Computed values

formula, space group, case, method, remark, result, lab value
Ge1 Ti1 Zr1, #129, -, DFT-PBEsol, -, shear sound speed (polycrystalline) 3.249 km s⁻¹; θD^el 414.3 K, -
Pt1 Ti2, #139, -, MACE-MPA-0 (machine-learned potential), without LO-TO splitting, maximum zone-center phonon frequency (no LO-TO splitting) 335 cm-1, -
Sr4Au4In3Ag, P1, -, DFT-r2SCAN, -, formation energy -0.7 eV/atom, -
oxalic acid (C2H2O4), #14, at 2 gigapascals, GW (G₀W₀@HSE06), -, "calculated direct gap Eg,dir 7.388 eV", -
Sr3BrCl5, Amm2, -, MS2, doubtful, hole effective mass (harmonic mean over directions) 2.302 m_e, -
Al1 In1 O6 Sn1 Sr1, #146, -, r²SCAN+D3(BJ), -, formation energy -2.5 eV/atom, -
Mo1 Si2 Ta2 Zr1, #8, -, HSEsol, -, calculated band gap 0.0 eV, -
ordered In0.25Al0.75P0.75As0.25, #25, at 4.5 gigapascals, MACE-MPA-0 (machine-learned potential), -, volume per atom 22 A^3/atom, -
lead sulfide (PbS), #160, -, DFT-r2SCAN, -, crystal density 6.236 g cm⁻³; ⟨dNN⟩ 2.797 Å; a 4.997 Å; c lattice constant 26.52 Å; average of the 4 shortest interatomic distances from the Pb site 2.868 Å, "PbS (rock salt, Fm-3m): density = 7.6 g/cm³ (300 K)"
SrCaTe2, P4/mmm, -, M11, -, calculated band gap 6.7 eV, -
Ir2PdGe3, P4/mmm, -, DFT-r2SCAN, -, ρλ along the c-axis 9.327 10⁻¹⁶ Ω m², -
YFI2, P63/mmc, -, PET-MAD-S 1.6+D3(BJ) (machine-learned potential), -, shear modulus (VRH average) 16.40 GPa; Hill-averaged Young's modulus 41.33 GPa; elastic stiffness coefficient c11 89.24 GPa; elastic stiffness coefficient c12 34.78 GPa; elastic stiffness coefficient c13 6.82 GPa; elastic stiffness coefficient c33 30.55 GPa, -
F6 Pd1 Tl2, #225, uniaxial [110] strain of -2.25%, DFT-r2SCAN, -, crystal density 6.739 g cm⁻³; ⟨dNN⟩ 2.151 Å; minimum first-shell coordination distance d_min of F 1.918 Å; d_max from F to its first coordination shell 1.919 Å; average lateral strain 0.824 %, -
L12 Ni3Ge, Pm-3m, -1.5% biaxial strain in the (111) plane, DFT-HSE06, -, average Fermi velocity 1.911 10⁵ m/s; strain energy per atom 6.557 meV/atom; average in-plane stress (σxx + σyy)/2 (tensile > 0) -6.572 GPa, -
Ga4 Rh3 Ru1, #123, -, rMS-RPBEl, -, DOS within ~0.2 eV of EF 0.251 states/eV per atom, -
ordered InP0.2As0.8, #119, ε_biax = -1.2% in the (001) plane, DFT-r2SCAN, -, strain energy per atom 2.097 meV/atom; average in-plane stress (σxx + σyy)/2 (tensile > 0) -1.016 GPa, -
Cs1 Na2 P1, #59, -, DFT-PBEsol, -, formation energy -0.3 eV/atom, -
Ag2 La1 Mg1, #166, -, WC, -, formation energy -0.3 eV/atom, -
ordered Mg2Zn0.5Hg1.5La, #38, -, DFT-r2SCAN, -, formation energy -0.4 eV/atom, -
Hf1 Se5 Sn2 Te1, #8, -, rVV10, -, volume per atom 28 A^3/atom, -
ordered Ta0.5Nb0.5Co3, #225, -, PET-OMat-S (machine-learned potential), -, lowest zone-center optical phonon frequency (negative if imaginary) 91.47 cm-1, -
RbSbF6, Fm-3m, -, DFT-PBEsol, -, formation energy -2.6 eV/atom, -
GeS2, P21/c, -, PET-OMAD-S+D3(BJ) (machine-learned potential), -, lowest zone-center optical phonon frequency (negative if imaginary) 64.55 cm-1, -
cadmium diarsenide (CdAs2), #98, uniaxial [110] strain of -0.75%, DFT-r2SCAN, without LO-TO splitting, maximum zone-center phonon frequency (no LO-TO splitting) 256 cm-1, -
CoNi3Ga4Ge4, I-42m, -, DFT (LDA), doubtful: it includes the strain energy of another functional's geometry, formation energy -0.2 eV/atom, -
cadmium oxide (CdO), #87, uniaxial [100] strain of +3.6%, DFT-PBEsol, -, volume per atom 19 A^3/atom, unstrained CdO (Fm-3m): volume = 12.94 Å³/atom (diffraction)
Ag1 Cu1 Mg1 Se2, #13, -, DFT-PBEsol, -, volume per atom 21 A^3/atom, -
ordered Al0.5In0.5SiS3, #8, uniaxial [100] strain of -1.2%, HISS, -, calculated band gap 2.3 eV, -
Cd2HgZnTe4, Amm2, -, DFT-r2SCAN, -, a 4.556 Å; unit cell dimension b 9.120 Å; c lattice constant 12.92 Å; crystal density 6.194 g cm⁻³; ⟨dNN⟩ 2.750 Å, -
K3PS3, R3m, -, MS0, -, volume per atom 28 A^3/atom, -
Ba3La3AlGa2Si3, C2, -, PET-OMat-S (machine-learned potential), -, formation energy -0.5 eV/atom, -
BaTe, Pm-3m, -1.5% biaxial strain in the (001) plane, DFT-r2SCAN, -, volume per atom 37 A^3/atom, unstrained BaTe (Fm-3m): volume = 42.62 Å³/atom (diffraction)